DFT results

Compound	Space group	observed	Functional	Result
Hf9VIr3Si	P63/mmc	-	r²SCAN	ρ_calc 14.11 g/cm³; cohesive energy per atom 6.87 eV per atom; density of states at the Fermi level 0.701 per eV per atom
cubic strontium manganite	-	SrMnO3 (4H hexagonal perovskite, P63/mmc): band gap = 2.5 eV (film, UV-Vis transmission)	HSE	computed minimum direct band gap 1.94 eV
KVO₂	P4₁2₁2, No. 92	-	r²SCAN	cell volume per atom 16.1 Å3/atom
Ni₄AlSi	Pmc2₁, No. 26	-	r²SCAN	heat of formation -0.53 eV per atom
cristobalite-type boron phosphate	I4̄, No. 82	-	DD-r2SCANH	energy by which the lowest direct gap exceeds the band gap with the DD-r2SCANH functional 0.16 eV
PaOF₃	C2, No. 5	-	r2SCAN+rVV10	computed bandgap energy 3.44 eV
Mn₅O₈	C2/m, No. 12	-	r2SCAN+U	total magnetic moment per atom 0.69 Bohr magnetons per atom
LaTaSiO₆	C2/c, No. 15	-	GGA-PBE	cell volume per atom 13.7 Å3/atom
Co₃V₂O₇(OH)₂	P3̄m1, No. 164	-	r2SCAN+U	min(donor d weight at VB edge, acceptor d weight at CB edge) 56 %
Li₂Rh₂Be₁₅	R3̄m, No. 166	-	GGA-PBE	ρ_calc 3.16 g/cm³; signed distance to the hull of all other phases (positive above) 175 meV per atom; cohesive energy per atom 3.79 eV per atom; density of states at the Fermi level 0.26 per eV per atom
ZrOsH3	Cmcm	-	r²SCAN	total magnetic moment per atom 0.00 Bohr magnetons per atom
Fe2Se3	Cmcm	-	r2SCAN linear response	magnon band width W_mag (linear-response method) 253 meV; Weiss temperature from linear-response exchange parameters -3047 K; linear-response magnon speed 100.5 km s⁻¹; mean-field T_N from linear-response exchange constants 1989 K
Cs₂TlF₅	C2/m, No. 12	-	HSE	computed bandgap energy 5.27 eV
LuYTa₂O₈	C2, No. 5	-	PBE0	computed minimum direct band gap 6.70 eV; ρ_calc 8.66 g/cm³
spinel sodium tungstate	-	-	HSE	computed minimum direct band gap 6.71 eV; ρ_calc 5.10 g/cm³
MnCuSb	F-43m	-	GGA-PBE	total magnetic moment per atom 0.00 Bohr magnetons per atom
Cs₂Pb₃S₄	C2/c, No. 15	-	r2SCAN+rVV10	heat of formation -0.90 eV per atom
Sc₂Co₃Al	R32, No. 155	-	r²SCAN	heat of formation -0.36 eV per atom
Re₃PdSi₄	R3, No. 146	-	r²SCAN	cell volume per atom 13.7 Å3/atom
Tl₃InAs₂	Ibam, No. 72	-	r2SCAN+rVV10	total magnetic moment per atom 0.00 Bohr magnetons per atom
LuSiSe₃	R3̄, No. 148	-	r2SCAN+rVV10	ρ_calc 5.68 g/cm³; signed distance to the hull of all other phases (positive above) 4 meV per atom; cohesive energy per atom 4.77 eV per atom
Na₂C₂O₅	P2₁, No. 4	-	r²SCAN	cell volume per atom 11.5 Å3/atom
Ba₂IrO₄	I4/mmm, No. 139	ordered moment = 0.34 μB (for Ir, muon spin rotation)	HSE06+D3	maximum local moment m_max 0.47 Bohr magnetons; saturation magnetisation μ_0M_s 0.00 T; energy by which FM order is favored over the best competing order -4 meV per magnetic atom
PbCu₂Mn₂Fe₂S₇	C2, No. 5	-	r²SCAN	computed bandgap energy 0.70 eV